Calculated properties

With MACE-MPA-0 (machine-learned potential), we obtain for PtAgCu3 (R3m) an elastic constant C44 of 41.52 GPa, a Poisson's ratio (Hill average) of 0.340, a longitudinal speed of sound in a polycrystal of 4.226 km/s, a transverse speed of sound in a polycrystal of 2.083 km/s and an elastic Debye temperature of 288.0 K.
Calculations on trigonal BaZnO2 (P3_121, no. 152) with GGA-PBE yield a volume of 17 Å³ per atom. Measurements on it find a volume of 16.84 Å³/atom (diffraction).
With GGA-PBE, we obtain for TiMoMn2 (Fm-3m) (remark: without LO-TO splitting) a top optical phonon of 275 cm⁻¹.
Calculations on tetragonal AgAl (P4/mmm, no. 123) with PET-MAD-S 1.6 (machine-learned potential) yield a volume of 16 Å³ per atom. Experimentally, AgAl (R-3m) has a volume of 17.18 Å³/atom (diffraction).
Calculations on tetragonal Ca3Cu2O4Cl2 (I4/mmm, no. 139) (+1.2% uniaxial strain along [001]) with r2SCAN meta-GGA yield a volume of 15 Å³ per atom.
With MACE-MPA-0 (machine-learned potential), we obtain for cubic LaScO3 a volume of 14 Å³ per atom. Experimentally, LaScO3 (Pnma) has a volume of 13.31 Å³/atom (diffraction).
Calculations on hexagonal VAl (P-6m2, no. 187) (on the lattice of TiAl) with GGA-PBEsol yield a mean distance to the nearest neighbour of 2.836 Å and a mean distance from the V site to its 12 nearest neighbours of 2.842 Å.
Calculations on rhombohedral ZnSiO3 (R32, no. 155) with GGA-PBE yield a calculated smallest direct gap of 3.662 eV.
Calculations on orthorhombic SrZrO3 (Imma, no. 74) (+3.6% shear strain between [010] and [001]) with PET-OMat-S (machine-learned potential) yield an energy relative to the unstrained cell of 4.386 meV/atom and a shear stress of 2.749 GPa.
Calculations on monoclinic Bi6S2Se3Te4 (Cm, no. 8) with HSE06 hybrid DFT yield a calculated smallest direct gap of 0.551 eV.
Calculations on half-Heusler TiCoSb (F-43m) (-3% biaxial strain in the (111) plane) with HSE06 hybrid DFT yield a calculated band gap of 1.4 eV.
Calculations on BaTi2HfO6 (P4/mmm) with r2SCAN+rVV10 (remark: doubtful: it includes the strain energy of another functional's geometry) yield an energy of formation of -3.0 eV per atom.
With DFT-LDA, we obtain for In3P2As (P3m1) (P3m1 order with 17% unlike pairs) a volume of 26 Å³ per atom.
Calculations on orthorhombic MgHgF4 (Cmmm, no. 65) (-1.6% biaxial strain in the (100) plane) with HSE06@PBE yield a calculated smallest direct gap of 4.405 eV.
With GGA-PBEsol, we obtain for hexagonal AlB2N3 (P6_3mc, no. 186) a volume of 7 Å³ per atom.
Calculations on vesignieite BaH2Cu3V2O10 (C2/m, no. 12) (-1% biaxial strain in the (010) plane) with PET-MAD-S 1.6 (machine-learned potential) yield an energy relative to the unstrained cell of 1.211 meV/atom and a mean in-plane stress, positive in tension of -1.621 GPa.